Calculated properties

With PBEsol, we obtain for Ta₅Mn₄Ir [P4/mmm] (remark: doubtful: two programs disagree under PBEsol) an average DOS within approximately ±0.2 eV of the Fermi level of 0.644 states/eV per atom. With PBE0-1/3, we obtain for Na₃Mn₂BiO₆ [C2/m] (under 15 GPa) a calculated band gap E_g of 3.7 eV. With rev-vdW-DF2, we obtain for TaMn₂S₆ [C2/m] (FM) a cell volume per atom of 18 Å^3/atom. Calculations on CsErSe2 [R-3m] with r²SCAN+SOC yield an average DOS within approximately ±0.2 eV of the Fermi level of 0.616 states/eV per atom, a highest spin magnetic moment among all atomic sites of 2.734 μB and a largest magnitude of the atomic orbital moment μ_L of 2.376 μB. Calculations on CdLa5S8 [I-4] with PET-OMat-S (machine-learned potential) yield a cell volume per atom of 24 Å^3/atom. Calculations on Zr₄N [Pm3̄m] with r2SCAN yield an average DOS within approximately ±0.2 eV of the Fermi level of 0.794 states/eV per atom, a Hill-averaged shear modulus G_H of 72.97 GPa, a modulus of elasticity (Hill average) of 185.9 GPa, a C11 of 208.0 GPa, a C12 of 101.7 GPa and a C44 of 90.21 GPa. Calculations on Mn₂B₂Ga [Cmmm] with LDA yield a net magnetization of 0.0 Bohr magnetons per atom. Calculations on CSi₅ [C222] ((010) biaxial strain, ε = +3%) with MS0 yield a strain energy E_s of 21.41 meV atom⁻¹ and an average of the two in-plane principal stresses (tension taken as positive) of 6.756 GPa. Calculations on WPd4 [I4/m] with HSE06 (remark: doubtful: it includes the strain energy of another functional's geometry) yield a heat of formation of -0.1 eV/atom. Calculations on Li₂ZnBr₂I₂ [P1] with r2SCAN (remark: without LO-TO splitting) yield a highest phonon wavenumber at q = 0 (without LO–TO splitting) of 324 cm^-1. Measurements on unstrained Hf2Ge (I4/mcm) find a band gap of 0 eV (metallic, no gap). With HISS+SOC, we obtain for Hf₂Ge [I4/mcm] (+1.6% biaxial strain in (110), no Poisson relaxation) a calculated band gap E_g of 0.0 eV. With r²SCAN+rVV10, we obtain for V₂ClI₅ [Amm2] an a of 6.418 Å, a lattice parameter b of 12.14 Å, a unit-cell edge length c of 6.880 Å, a ρ_calc of 4.782 g/cc and a ⟨d_NN⟩ of 2.613 Å.